First-principles data

With r2SCAN+D3(BJ), we obtain for ordered AlSe$_{0.5}$S$_{0.5}$ in P2/m a directionally averaged hole effective mass (harmonic mean) of 0.558 m₀ and a highest Gamma-point phonon wavenumber of the calculated cell of 483.8 1/cm.
With DFT (r2SCAN), we obtain for Al$_3$NAs$_2$ in P3m1 a V/N of 18.4 A^3/atom.
Calculations on Cd3In3P3Se2S in Cm (at 1.5 GPa) with SevenNet-l3i5 (machine-learned potential) yield a V/N of 26.9 A^3/atom.
Calculations on AlB$_3$N$_4$ in P$\bar{4}$m2 (+3.6% (001) biaxial strain, out-of-plane dimension fixed) with DFT (LDA) yield a calculated direct gap E$_g$,dir of 3.159 eV.
With hybrid DFT (HSE06), we obtain for Pt$_2$Hf$_3$SSe$_9$ in P3m1 (ε = +1% along [1$\bar{1}$00], all other strain components zero) a calculated E$_g$ of 0.76 eV.
With PET-MAD-S 1.6 (machine-learned potential), we obtain for MgScHf in P3m1 a lowest optical phonon frequency at Γ (imaginary shown as negative) of 90.56 1/cm.
With PET-MAD-S 1.6 (machine-learned potential), we obtain for smithsonite (ZnCO$_3$) in R$\bar{3}$c a lattice thermal conductivity (κ$_{xx}$ + κ$_{yy}$ + κ$_{zz}$)/3 at room temperature of 4.678 W/mK, a κ$_{lat}$ ⊥ c at room temperature of 4.518 W/mK, a c-axis lattice thermal conductivity at room temperature of 5.000 W/mK and a mean phonon thermal conductivity κ$_{ph}$ at room temperature, excluding phonon-isotope scattering of 4.749 W/mK. When it is measured, the thermal conductivity is 3.47 W/(m K) (polycrystal, 308 K, Birch-type apparatus on machined disks), the thermal conductivity is 3.31 W/(m K) (polycrystal, 99% dense, 308 K, measured on a machined disk) and the thermal conductivity is 2.56 W/(m K) (smithsonite, 298 K).
Calculations on AlNb$_2$W in P4/mmm with MS0 yield a V/N of 16.7 A^3/atom.
Calculations on W$_3$Ta$_2$Ti in P$\bar{3}$m1 with rev-vdW-DF2 (remark: doubtful: it includes the strain energy of another functional's geometry) yield an E$_{form}$ of -0.04 eV per atom.
With r2SCAN+D3(BJ)-ATM, we obtain for high-temperature tetragonal NbPO$_5$ (+0.8% biaxial strain parallel to (100)) a V/N of 12.2 A^3/atom. When unstrained NbPO5 (P4/n) is measured, the volume is 11.97 Å³/atom (298 K, diffraction).
Calculations on Sn$_2$Au$_2$MgSr in P$\bar{3}$m1 (at the lattice parameters of SrMgAu$_2$Ga$_2$) with DFT (PBEsol) (remark: without LO-TO splitting) yield a highest-frequency Γ mode without LO–TO splitting of 240 1/cm.
Calculations on GdSrO$_4$ in Cm (at the lattice parameters of SrLaO$_4$) with DFT (r2SCAN) yield a maximum local spin moment of 6.878 Bohr magnetons.
With SevenNet-l3i5+D3(BJ) (machine-learned potential), we obtain for ZnLiRbO$_2$ in I$\bar{4}$m2 a V/N of 14.1 A^3/atom.
Calculations on Ni$_4$PdCo in Cmmm (+2.25% biaxial strain parallel to (001)) with hybrid DFT (HSE06) (remark: doubtful: it relaxed to a cell whose proportions differ from the given one's by over 8%) yield a magnetization M of 0.96 μB/atom.
With HSE06+D3(BJ), we obtain for AcF$_2$I in P$\bar{3}$m1 (ε_[1$\bar{1}$00] = -2.4%, uniaxial) a V/N of 23.0 A^3/atom.
With r2SCAN+D3(BJ), we obtain for InAsS$_3$ in C2/m an electron band mass of 0.59 m₀.